Computed values

compound  space group  measured  theory  result
Pd4Cu3(421) slab  No. 12  -  r2SCAN  work function φ 4.88 eV
Hf3ZrN4  No. 194  -  r2SCAN  relative spread of the superconducting gap Δk across the Fermi surface in r2SCAN 59 %; coherence length ξ of the defect-free superconductor calculated with the r2SCAN functional 124 nm; r2SCAN London penetration depth λL in the clean limit 62 nm; electron–phonon coupling constant times mean square phonon energy in r2SCAN 828 meV²; Allen–Dynes logarithmic average frequency 23.1 meV
double perovskite LiLa2RuO6  -  -  LDA  reflectance at a wavelength of 58.4 nm from time-dependent density functional theory 8.2 %; reflectance at a wavelength of 30.4 nm from time-dependent density functional theory 1.77 %; TD-DFT optical penetration depth δp at λ = 58.4 nm 7.5 nm; TD-DFT optical penetration depth δp at λ = 30.4 nm 18.1 nm
K2Ni12As7  No. 174  volume 13.72 Å³/atom (diffraction)  r2SCAN  average volume per atom 14.1 Å^3/atom